Simulation summary

rigid-ion Morse (force field) gives tetragonal Zr3GeO8 (I-42m) (uniaxial strain ε = +0.5% along [100]) a volume of 11.2 Å³ per atom. Experiment gives unstrained Zr3GeO8 (I-42m) a volume of 10.91 Å³/atom (diffraction).

PBE+D3(BJ) gives monoclinic CdSn5O6 (Cm) a hole effective mass mh* harmonically averaged over directions of 1.077 m_e.

PBE+U gives triclinic GeCrO3 (P-1) an a-axis lattice constant of 4.970 angstrom, a b of 5.087 angstrom and a c-axis lattice parameter of 5.448 angstrom.

PBE+U gives tetragonal Sr3GaVO7 (I4mm) a formation energy of -2.83 eV atom⁻¹.

PET-OMAD-S (machine-learned potential) gives rock-salt PbS a longitudinal sound velocity vl (polycrystalline) of 3.354 km s⁻¹, an aggregate shear-wave velocity VS of 1.808 km s⁻¹ and a Debye characteristic temperature from elastic data of 203.5 K. As measured, PbS (Fm-3m) has a longitudinal speed of sound of 3.77 km/s (galena, mean value for mineral), a transverse speed of sound of 1840 m/s (cubic, 298 K) and a Debye temperature of 229 K (rock salt, 300 K).

DFT-PBE predicts that tetragonal Zn4PtSeTe4 (P4mm) has a volume of 24.2 Å³ per atom.

DFT-PBE predicts that tetragonal TaAl (P4/mmm) has a lowest ω_opt(Γ) (< 0 if imaginary) of 210.2 cm-1.

PET-MAD-S 1.6 (machine-learned potential) predicts that tetragonal Zr2PbSiO8 (I-4m2) (uniaxial strain ε = +1.6% along [001]) has a strain energy per atom of 3.246 meV per atom and an applied uniaxial stress (σ > 0 for tension) of 5.193 GPa.